First-principles data

crystal & space group & functional & result & experiment \\
\hline
Ag23RhSnSb7O32(100) surface & C2 & DFT-r2SCAN & surface energy 0.8 J/m2 & - \\
monoclinic Sr2FeWO6 & - & DFT-r2SCAN & largest atomic moment 3.65 μB; magnetisation 0.38 T; size of the spin polarisation at Fermi level 100 % & ordered moment = 3.86 μB (for Fe, 10 K, neutron powder diffraction) \\